r²SCAN+rVV10 predicts that hieratite (KSF) (remark: without LO-TO splitting) has a top zone-centre optical mode of 734 cm-1. As measured, it has a highest zone-centre phonon of 740 cm⁻¹ (powder, infrared absorption in Nujol mull).
DFT-r2SCAN predicts that Cs2NaAlSb2 (space group Ibam) has a mean atomic volume of 37.5 Å³/atom.
DFT-r2SCAN predicts that Sr2ErGa2 intermetallic (space group P4/mbm) has a crystal density of 5.25 g cm⁻³ and a N(EF) of 1.102 per eV per atom.
DFT-r2SCAN gives NaOH (caustic soda) (space group Pmn2_1) (remark: without LO-TO splitting) a top zone-centre optical mode of 3743 cm-1.
r²SCAN+rVV10 gives TlF (space group F-43m) a minimum optical phonon frequency at q = 0 of 165 cm-1, a max. Gamma-point phonon frequency (incl. LO/TO splitting) of 252 cm-1 and a mean infrared-active phonon frequency of 165 cm-1.
linear response in PBEsol gives the barium platinum silicide BaPtSi3 (space group I4mm) an electron-phonon coupling constant of 0.46. When it is measured, the electron–phonon coupling constant is 0.5 (BaNiSn3 type).
DFT-r2SCAN predicts that MgIr2 (space group P63/mmc) has an imaginary part of the interband dielectric function averaged over 800–2500 nm of 35.2, an average 700–1350 nm optical absorption per particle volume for a small spherical nanoparticle in water of 3.3 μm² per μm³ and an average 400–700 nm optical absorption per particle volume for a small spherical nanoparticle in water of 11.2 μm² per μm³.
r²SCAN, for the best-conducting or the mean polarisation predicts that Hf4N4O (space group I4/m) (wavelength: 633, thickness: 10) has an Epl of the lowest plasmon mode (best-conducting or average polarization) of 2.63 eV.
DFT-r2SCAN predicts that the potassium lithium phosphide KLi3P (space group P-3m1) has a mean atomic volume of 24.9 Å³/atom.
DFT-r2SCAN predicts that the strontium gallium silicide SrGaSi (space group P-6m2) has an E_form of -0.55 eV/atom.
time-dependent LDA predicts that RbBa3S4 (space group Pm-3m) has an energy of the dominant peak in the electron energy-loss spectrum from time-dependent DFT of 23.8 eV.
r²SCAN+rVV10 predicts that LiBePO4 (lithium beryllium phosphate) (space group Pnn2) has a theoretical VBM–CBM gap of 6.29 eV.
r²SCAN+rVV10 predicts that Ag5Cl5Hg4P8 (space group C2/m) has a crystal density of 6.11 g cm⁻³, an energy above the convex hull of competing phases of -19 meV per atom and an atomisation energy per atom of 2.83 eV/atom.
DFT-r2SCAN gives HfTi2Ru3 intermetallic (space group P4/mmm) a minimum over directions of the r2SCAN phonon-limited resistivity ρ at room temperature of 6.11 uOhm cm, a maximum-to-minimum directional resistivity ratio from the r²SCAN functional of 1.04, an electrical resistivity due to phonon scattering at 77 K, calculated with Ziman's formula and the r2SCAN functional of 0.66 uOhm cm, a r2SCAN relative temperature coefficient of the electron-phonon resistivity, d(ln ρ)/dT, at room temperature of 0.386 % per K, a τ_Drude(300 K) of 41.0 fs and a plasma energy ħω_p (r2SCAN) of 4.39 eV.
DFT-r2SCAN predicts that CsTe2O6 (space group R-3m) has a largest principal effective mass of holes of 2.96 m_0, a VB1–VB2 splitting at the VBM of 1.83 eV, a smallest vertical gap to the next band up among states near the conduction band edge of 1.82 eV, a minimum energy spacing between the highest and second-highest valence bands near the band edge of 1.72 eV, a splitting between the spin-up and spin-down conduction band minima of 0.00 eV and an energy separation between the VBM and the opposite-spin valence band edge of 0.00 eV.
DFT-r2SCAN gives the barium calcium niobium oxide Ba5Ca3Nb9O27 (space group Cmm2) a mean atomic volume of 13.5 Å³/atom.
DFT-PBEsol predicts that Heusler InMgPd2 (wavelength: 633, thickness: 10) has a minimum ħω_p over polarizations of 7.83 eV, a ratio of the second-largest to the largest principal plasma energy of 1, an optical reflectance for 633 nm light of 71 %, a plasmonic quality factor −ε1/ε2 at 633 nm of 1.62, a L* value of 77 and a colour coordinate a* of 9.
anisotropic Eliashberg theory in r²SCAN predicts that Sc2BeAl intermetallic (space group Fm-3m) has a superconducting transition temperature from anisotropic Eliashberg theory with the r2SCAN functional of 0.0 K.
DFT-r2SCAN gives the cesium silver zirconium telluride CsAgZrTe3 (space group Cmcm) a mean atomic volume of 34.3 Å³/atom.
linear response in PBEsol predicts that the niobium technetium antimonide NbTcSb (space group F-43m) has an electron-phonon coupling constant of 1.18.
DD-r²SCANH with spin-orbit coupling predicts that the calcium magnesium zirconium nitride CaMgZr2N4 (space group R3m) has an Eg^dir − Eg (DD-r2SCANH) of 0.60 eV.
DFT-HSE06 predicts that TlAgTe (space group Pnma) has a theoretical VBM–CBM gap of 1.09 eV.
DFT-r2SCAN predicts that chlorargyrite (silver monochloride) has a crystal density of 5.58 g cm⁻³, an energy above the convex hull of competing phases of -65 meV per atom and an atomisation energy per atom of 2.73 eV/atom. Experimentally, it has a density of 5.55 g/cm³ (halite type, X-ray density) and a cohesive energy of 127 kcal/mol (six-coordinate structure).
r²SCAN+rVV10 predicts that CsCrBr3 (caesium chromium tribromide) (space group C2/c) has an electron DOS mass of 8.10 m_0, an electron effective mass in the lightest direction of 1.98 m_0, an energy separation to the next conduction band at the CBM of 2.04 eV, a hole DOS mass of 7.60 m_0, a mh* along the lightest direction of 4.95 m_0 and a largest principal effective mass of holes of 25.53 m_0.
DFT-HSE06 gives imiterite (Ag2HgS2) (space group P2_1/c) a theoretical direct band gap of 1.45 eV and a theoretical electronic band gap Eg with SOC included of 1.44 eV.
r²SCAN+rVV10 predicts that ordered BaSe1.5S0.5 (space group Fmm2) has an incompressibility of 42 GPa.
isotropic Eliashberg theory in r²SCAN gives the lithium calcium palladium hydride LiCaPd2H6 (space group Fm-3m) an isotropic Eliashberg Tc (r2SCAN) of 1.3 K.
the learned potential PET-OMATPES, at its own relaxed structure and not DFT's gives Ge2Ni3Pd3Sb (space group P-62m) a volume V after geometry optimisation with a machine-learned force field of 14.29 Å³/atom, a formation energy ΔEf with structures relaxed and evaluated by a machine-learned interatomic potential of -0.312 eV/atom and a ΔE_MLIP vs. competing phases (all phases MLIP-relaxed) of 89 meV per atom.
DFT-r2SCAN predicts that MgIr4GaAl2 intermetallic (space group P4/mmm) has a crystal density of 13.81 g cm⁻³, an energy above the convex hull of competing phases of 16 meV per atom and a N(EF) of 0.13 per eV per atom.
DFT-r2SCAN gives Mg5PdAl3 intermetallic (space group P-62m) a crystal density of 2.99 g cm⁻³, an energy above the convex hull of competing phases of 141 meV per atom, an atomisation energy per atom of 2.73 eV/atom and a N(EF) of 0.40 per eV per atom.
r²SCAN+U+rVV10 predicts that the rubidium manganese bromide Rb2MnBr4 (space group I4/mmm) has a crystal density of 3.81 g cm⁻³ and an energy above the convex hull of competing phases of 9 meV per atom.
DFT-r2SCAN gives the sodium lithium iron hydride NaLi3FeH6 (space group R-3m) an E_form of -0.36 eV/atom.